With PBEsol, at the ground state's structure, we obtain for monoclinic lanthanum oxyorthosilicate a predicted Ce³⁺ 5d level position below the host CBM of 0.48 eV. With r²SCAN+rVV10, we obtain for BiCl4Rb (space group #13) a formation energy of -1.61 eV per atom. Calculations on Ag4Ta7NbF48 (space group P1) with HSE06 hybrid DFT yield a theoretical fundamental gap including spin–orbit effects of 3.21 eV. Experimentally, DyNbO4 (C2/c) has a band gap of 4.9 eV (monoclinic fergusonite, powder, 300 K, diffuse reflectance). Calculations on M-dysprosium niobate with HSE06 hybrid DFT (remark: 4f levels left out) yield a theoretical energy band gap of 5.23 eV. Calculations on the Ag2Au3Ba(110) surface (space group #63) with r2SCAN meta-GGA yield a WF of 3.85 eV. Calculations on the Fe3Pd8(151) surface (space group #65) with r2SCAN meta-GGA yield a WF of 4.60 eV. With r2SCAN meta-GGA, we obtain for Cu3Rh (space group #139) a volume per atom of 12.2 Å^3/atom. With r²SCAN+U, we obtain for Rb2KFeF6 (space group Fm-3m) a formation energy of -2.95 eV per atom.